{"formula": "GeHfO4", "sg": "P-6m2", "xc": "SevenNet-0 (machine-learned potential)", "volume per atom [Å3/atom]": 25.6, "experimental value": "GeHfO4 (I41/a): volume = 10.34 Å³/atom (diffraction)"}
{"formula": "GeHf2O8Sn", "sg": "Immm", "xc": "PBEsol", "minimum optical phonon frequency ω_min at the Γ point (imaginary modes negative) [cm-1]": 46.68}